{"formula": "Al3Ni2Sc", "sg": "P63/mmc", "case": "Au_Ni defect, 1 in every 16 substituted", "xc": "DFT (r2SCAN)", "lattice constant a [Å]": 4.059, "lattice constant c [Å]": 12.52, "mean distance from the doped site to its 7 nearest neighbours [Å]": 2.621, "change in volume per atom [%]": 1.177}
{"formula": "SnTe5", "case": "(100) film, about 11 Å thick", "xc": "DFT (PBEsol)", "lattice constant a [Å]": 4.292, "lattice constant b [Å]": 7.944, "mean distance to the nearest neighbour [Å]": 2.995, "height between the outermost atoms [Å]": 8.707}
{"formula": "Cu5In", "sg": "Cmmm", "case": "Zn_Cu defect (site 1 of 3), 1 in every 30 substituted", "xc": "DFT (r2SCAN)", "lattice constant a [Å]": 3.863, "lattice constant b [Å]": 10.42, "lattice constant c [Å]": 3.905, "mean distance from the doped site to its 12 nearest neighbours [Å]": 2.708, "change in volume per atom [%]": 0.607}
{"formula": "Al2C3Nb2Ti3", "sg": "R-3m", "xc": "DFT (r2SCAN)", "lattice constant a [Å]": 3.081, "lattice constant c [Å]": 48.96}
{"formula": "Fe3NiPd4", "sg": "C2/m", "xc": "DFT (PBEsol)", "lattice constant a [Å]": 5.339, "lattice constant b [Å]": 5.341, "lattice constant c [Å]": 7.804}
{"formula": "NpP", "sg": "Fm-3m", "case": "Se substituting for P, 6.25% Se", "xc": "DFT (PBEsol)", "lattice constant a [Å]": 5.533, "mean distance from the doped site to its 6 nearest neighbours [Å]": 2.816, "change in volume per atom [%]": 0.625}
{"formula": "P10Si7Sr", "sg": "P1", "expt.": "a = 6.152, b = 8.042, c = 8.137 Å (single crystal, single-crystal X-ray diffraction, on the paper's own axes)", "xc": "DFT (r2SCAN)", "lattice constant a [Å]": 6.184, "lattice constant b [Å]": 8.093, "lattice constant c [Å]": 8.196}
{"formula": "Nb5Te4", "sg": "I4/m", "case": "Ta_Nb defect (12-fold site), 1 in every 15 substituted", "xc": "DFT (r2SCAN)", "lattice constant a [Å]": 10.37, "lattice constant c [Å]": 3.718, "mean distance from the doped site to its 12 nearest neighbours [Å]": 2.964, "change in volume per atom [%]": 0.020}
{"formula": "chalcopyrite copper aluminum diselenide", "case": "Hg_Al defect, 1 in every 8 substituted", "xc": "DFT (r2SCAN)", "lattice constant a [Å]": 5.601, "lattice constant c [Å]": 11.21, "mean distance from the doped site to its 4 nearest neighbours [Å]": 2.624, "change in volume per atom [%]": 1.697}
{"formula": "As4S3Sc8", "sg": "C2/m", "xc": "DFT (r2SCAN)", "lattice constant a [Å]": 10.64, "lattice constant b [Å]": 10.65, "lattice constant c [Å]": 7.509, "β of the conventional cell [°]": 134.7}
{"formula": "Ag2Cl6InNa", "sg": "R3", "xc": "DFT (r2SCAN)", "lattice constant a [Å]": 6.809, "lattice constant c [Å]": 18.16}
{"formula": "triclinic CaO5Si2", "case": "Sb_Si defect (site 5 of 5), 1 in every 8 substituted", "xc": "hybrid DFT (HSE06)", "lattice constant a [Å]": 6.743, "lattice constant b [Å]": 7.295, "lattice constant c [Å]": 7.698, "mean distance from the doped site to its 4 nearest neighbours [Å]": 1.951, "change in volume per atom [%]": 5.974}
{"formula": "V2Au3", "sg": "P4/nmm", "case": "In substituting for Au (site 2 of 3), 1 in 24", "xc": "DFT (PBEsol)", "remark": "not the ground state; doubtful: the cells may be in different spin or electronic states, so their differences needn't come from the stated change", "lattice constant a [Å]": 3.292, "lattice constant c [Å]": 14.50, "mean distance from the doped site to its 14 nearest neighbours [Å]": 2.972, "change in volume per atom [%]": 0.996}
{"formula": "C3Ta2Ti2", "sg": "P-1", "case": "Sn_Ta defect, 1 in every 8 substituted", "xc": "DFT (r2SCAN)", "lattice constant a [Å]": 3.139, "lattice constant b [Å]": 5.328, "lattice constant c [Å]": 5.449, "mean distance from the doped site to its 5 nearest neighbours [Å]": 2.368, "change in volume per atom [%]": 1.145}
{"formula": "GaMgPd2Sr", "sg": "I-4m2", "xc": "DFT (r2SCAN)", "lattice constant a [Å]": 4.257, "lattice constant c [Å]": 11.51, "density [g/cm³]": 6.279, "mean distance to the nearest neighbour [Å]": 2.747, "shortest distance between two atoms [Å]": 2.606}
{"formula": "CaCu2O4", "sg": "Pmna", "case": "Zn substituting for Cu, 1 in 8", "xc": "hybrid DFT (HSE06)", "lattice constant a [Å]": 5.278, "lattice constant b [Å]": 3.974, "lattice constant c [Å]": 8.269, "mean distance from the doped site to its 4 nearest neighbours [Å]": 1.900, "change in volume per atom [%]": 0.746}
{"formula": "N3ZnZr4", "sg": "P63/mmc", "xc": "DFT (r2SCAN)", "lattice constant a [Å]": 3.260, "lattice constant c [Å]": 24.55}
{"formula": "WRu3Si2", "sg": "P4/mmm", "xc": "DFT (r2SCAN)", "lattice constant a [Å]": 2.869, "lattice constant c [Å]": 9.574, "density [g/cm³]": 11.45, "mean distance to the nearest neighbour [Å]": 2.524, "mean distance from Si to its 8 nearest neighbours [Å]": 2.495}
{"formula": "L12 NbRh3", "expt.": "a = 3.865 Å (L1_2)", "xc": "DFT (r2SCAN)", "lattice constant a [Å]": 3.869}
{"formula": "Ti3Bi", "sg": "C2", "xc": "DFT (r2SCAN)", "lattice constant a [Å]": 11.95, "lattice constant b [Å]": 10.55, "lattice constant c [Å]": 5.613}
{"formula": "BCr5Si3", "sg": "P63/mcm", "case": "Ge_Si defect, 1 in every 12 substituted", "xc": "DFT (PBEsol)", "lattice constant a [Å]": 6.956, "lattice constant c [Å]": 4.649, "mean distance from the doped site to its 13 nearest neighbours [Å]": 2.605, "change in volume per atom [%]": 0.671}
{"formula": "Sr2AsCl", "sg": "R-3m", "xc": "DFT (r2SCAN)", "lattice constant a [Å]": 4.513, "lattice constant c [Å]": 21.29, "density [g/cm³]": 3.789, "mean distance to the nearest neighbour [Å]": 3.104, "shortest distance between two atoms [Å]": 3.051}
{"formula": "Ti3V2C5", "sg": "C2/m", "xc": "DFT (r2SCAN)", "lattice constant a [Å]": 9.504, "lattice constant b [Å]": 4.249, "lattice constant c [Å]": 6.717, "density [g/cm³]": 5.287, "mean distance to the nearest neighbour [Å]": 2.108, "β of the conventional cell [°]": 135.0}
{"formula": "hexagonal diamond Si", "sg": "P63/mmc", "case": "Se substituting for Si, 1 in 36", "xc": "DFT (r2SCAN)", "lattice constant a [Å]": 3.853, "lattice constant c [Å]": 6.308, "mean distance from the doped site to its 4 nearest neighbours [Å]": 2.529, "change in volume per atom [%]": 0.723}